Volume: calculated and measured

### K2Ge3As3 (Pnnm)
| source | value | notes |
|---|---|---|
| r2SCAN+rVV10 | 27.03 Å³/atom | calculated |
| experiment | 27.01 Å³/atom | 100 K, diffraction |

### TlV4O10 (C2/m)
| source | value | notes |
|---|---|---|
| PBE+U | 14.41 Å³/atom | calculated |
| DFT (r2SCAN) | 13.52 Å³/atom | calculated |
| experiment | 13.49 Å³/atom | diffraction |

### cubic Pb2Sb2O7
| source | value | notes |
|---|---|---|
| DFT-PBE | 14.55 Å³/atom | calculated |
| PET-MAD-S 1.6 (machine-learned potential) | 14.04 Å³/atom | calculated |
| SevenNet-0 (machine-learned potential) | 14.53 Å³/atom | calculated |
| DFT (r2SCAN) | 13.98 Å³/atom | calculated |
| PET-OMAD-S (machine-learned potential) | 14.09 Å³/atom | calculated |
| experiment | 12.78 Å³/atom | diffraction |

### LiGeBO4 (I-4)
| source | value | notes |
|---|---|---|
| hybrid DFT (HSE06) | 10 Å³/atom | calculated |
| DFT-PBE | 10.34 Å³/atom | calculated |
| PET-MAD-S 1.6 (machine-learned potential) | 9.976 Å³/atom | calculated |
| DFT (LDA) | 9.702 Å³/atom | calculated |
| DFT-PBEsol | 10.03 Å³/atom | calculated |
| experiment | 9.99 Å³/atom | diffraction |